[rev-vdW-DF2] Ga2In2As3Sb (space group P3m1): V/N = 27.8 Å^3/atom
[rev-vdW-DF2] PbGe3Te4 (space group Pm): computed minimum direct band gap = 0.564 eV
[PBE+U] Mn2HgO4 (space group Fddd): net spin moment = 0.00 Bohr magnetons per atom
[PET-OMat-S+D3(BJ) (machine-learned potential)] pyrite-type magnesium ditelluride, biaxially strained by +0.75% in the (111) plane: V/N = 28.6 Å^3/atom; vs measured: unstrained MgTe2 (Pa-3): volume = 28.89 Å³/atom (diffraction)